Simulation summary

## V5C2N3 (space group R-3m), P = 8 GPa
r2SCAN meta-GGA results
density of electronic states g(E) within roughly 0.2 eV on either side of the Fermi level: 0.593 states/eV per atom

## PtHfS2Se2, 2D sheet, +0.8% in-plane biaxial strain
r2SCAN meta-GGA results
remark: doubtful
ionization potential (IP): 6.11 eV

## rock-salt ZrC (space group Fm-3m)
DFT-LDA results
density of electronic states g(E) within roughly 0.2 eV on either side of the Fermi level: 0.152 states/eV per atom
mean magnitude of the group velocity on the Fermi surface: 5.611 10⁵ m/s
modulus of rigidity (Hill average): 176.5 GPa
Young's modulus (Voigt–Reuss–Hill average): 427.6 GPa
elastic stiffness constant C12: 109.5 GPa
elastic stiffness constant C44: 159.0 GPa
measured: shear modulus 162 GPa (298 K), Young's modulus 400 GPa (ceramic, typical value), C12 100 GPa (roughly, at room temperature, from phonon dispersion curves), C44 160 GPa (roughly, at room temperature, from phonon dispersion curves)

## CdTeMoO6 (space group P-421m), under biaxial strain of +1% in the (001) plane
PBE+D3(BJ) results
atomic volume: 14.3 Å^3/atom
measured: unstrained CdTeMoO6 (P-421m): volume 14.05 Å³/atom (diffraction)

## Li8SeS3 (space group Pm-3m)
AM05 results
theoretical band gap Eg: 3.10 eV

## CuPTe2 (space group P-4m2)
SevenNet-0 (machine-learned potential) results
compression modulus: 39 GPa

## hafnium zirconium titanium silicide HfZrTi2Si4 (space group Pm), under biaxial strain of +1.5% in the (010) plane
DFT (PBEsol) results
cell parameter a: 5.198 angstrom
lattice constant b: 3.658 angstrom
c-axis length: 6.811 angstrom
density: 6.126 g cm⁻³
average nearest-neighbor distance ⟨dNN⟩: 2.534 angstrom
distance from hafnium to the closest atom in its first coordination shell: 2.644 angstrom

## palladium nickel germanide PdNi3Ge4 (space group P21/m)
MACE-MPA-0 (machine-learned potential) results
remark: without LO-TO splitting
ω_max(Γ): 254 cm⁻¹

## gallium aluminum phosphide GaAlP2 (space group Pmc21), uniaxially strained by -1.2% along [001]
DFT (PBEsol) results
cell parameter a: 3.859 angstrom
lattice constant b: 6.677 angstrom
c-axis length: 6.256 angstrom
density: 3.269 g cm⁻³
average nearest-neighbor distance ⟨dNN⟩: 2.354 angstrom
distance from phosphorus to the closest atom in its first coordination shell: 2.350 angstrom

## Cs3ZnCl5 (space group I4/mcm), -1.5% uniaxial strain along [110]
MACE-MPA-0+D3(BJ) (machine-learned potential) results
atomic volume: 34.3 Å^3/atom
measured: unstrained Cs3ZnCl5 (I4/mcm): volume 34.39 Å³/atom (292 K, diffraction)

## indium scandium aluminum nitride In2Sc3Al3N8 (space group Pm)
DFT (PBE) results
atomic volume: 13.3 Å^3/atom

## thallium indium sulfide-III (space group P63/mmc), under biaxial strain of +1% in the (11-20) plane
DFT (PBEsol) results
theoretical Eg (direct): 1.167 eV
measured: unstrained TlInS2 (monoclinic layered, C2/c): smallest direct gap 2.28 eV (300 K, optical measurements)

## yttrium scandium manganese oxide YScMn2O6 (space group P-3m1)
DFT (PBE) results
remark: doubtful: it includes the strain energy of another functional's geometry
formation energy per atom: -2.56 eV per atom

## cubic SrSnO3 (space group Pm-3m)
optB88-vdW results
theoretical band gap Eg: 0.65 eV
measured: SrSnO3 (Pnma): band gap 4.0 eV (approximate value)

## TiPt2Se6 (space group P-3m1), -1.2% biaxial strain in the (0001) plane
PBE+D3(BJ) results
density of electronic states g(E) within roughly 0.2 eV on either side of the Fermi level: 0.265 states/eV per atom
elastic strain energy: 3.146 meV atom⁻¹
average in-plane normal stress (+ tensile, − compressive): -2.042 GPa

## LiNi2Tl (space group P63/mmc)
DFT (PBEsol) results
atomic volume: 14.1 Å^3/atom

## LiAg3 (space group P63/mmc)
r2SCAN meta-GGA results
density: 8.276 g cm⁻³
average nearest-neighbor distance ⟨dNN⟩: 2.840 angstrom
cell parameter a: 5.719 angstrom
c-axis length: 4.682 angstrom
average distance from the Ag site to its 12 nearest neighbors: 2.864 angstrom

## intermetallic PtAgCu2 (space group R-3m), uniaxially strained by -1.6% along [0001]
DFT (PBE) results
cell parameter a: 2.780 angstrom
c-axis length: 51.55 angstrom
density: 12.41 g cm⁻³
average nearest-neighbor distance ⟨dNN⟩: 2.673 angstrom
distance from platinum to the closest atom in its first coordination shell: 2.648 angstrom
d_max from Pt to its first coordination shell: 2.780 angstrom

## KAg3Li4S4 (space group P-43m)
MACE-MPA-0 (machine-learned potential) results
atomic volume: 19.9 Å^3/atom

## PtTi2Se2Te4 (space group P3m1)
optB88-vdW results
theoretical band gap Eg: 0.00 eV

## NaNbS2 (space group P63/mmc), -1.5% biaxial strain in the (11-20) plane
CHGNet 0.3.0 (machine-learned potential) results
atomic volume: 17.8 Å^3/atom
measured: unstrained NaNbS2 (P63/mmc): volume 17.81 Å³/atom (diffraction)

## gallium aluminum antimonide Ga2AlSb3 (space group Imm2)
HSE06@PBE results
theoretical band gap Eg: 1.14 eV

## indium aluminum arsenide InAl2As3 (space group P3m1)
DFT (PBEsol) results
compression modulus: 66 GPa

## Cr2WMoN4 (space group P3m1), -3% biaxial strain in the (0001) plane
SevenNet-l3i5 (machine-learned potential) results
elastic strain energy: 35.58 meV atom⁻¹
average in-plane normal stress (+ tensile, − compressive): -20.41 GPa